First-principles data

| crystal | space group | case | method | remark | result | measured |
|---|---|---|---|---|---|---|
| Sr2Ta2O7 | C2/m | (1 1 0) face, film thickness 16.7 Å | vdW-DF3-opt1 | - | theoretical smallest direct gap 3.959 eV | bulk Sr2Ta2O7 (Cmcm): band gap = 4.6 eV |
| Sc4FeGa | - | (010) film, about 12 Å thick (on the ordered crystal's own axes), with Mg for the outermost Sc | r2SCAN | - | electron work function 3.62 eV | - |
| Ag2Al | C2/c | (0 0 1) face, film thickness 6.9 Å | r2SCAN | doubtful | near-Fermi-level density of states (DOS, window half-width ≈ 0.2 eV) 0.488 states/eV per atom | - |
| NiO2 | P63mc | 2D slab, 1-layer-thick film | PBEsol+DMFT | - | largest local d moment surviving at long times in the paramagnet 0.000 μB; maximum equal-time d-shell moment 1.190 μB | - |
| SrLa2 | P-3m1 | (10-10) surface, 16.4 Å film | r2SCAN | - | electron work function 2.67 eV | - |
| V2AlC | - | film with its surfaces parallel to the (11-20) planes, around 7 Å in thickness, indices relative to the ordered structure's axes, outermost Al exchanged for In | HISS | - | near-Fermi-level density of states (DOS, window half-width ≈ 0.2 eV) 0.292 states/eV per atom | - |
| ScBiO4 | P2/c | (001) surface, 8.0 Å film | HISS | - | theoretical smallest direct gap 2.940 eV | - |
| MgZrZn2 | - | film with its surfaces parallel to the (110) planes, ≈12 Å thick, Mg → Ag substitution at the outermost Mg sites | HSE12s | - | electron work function 4.34 eV | - |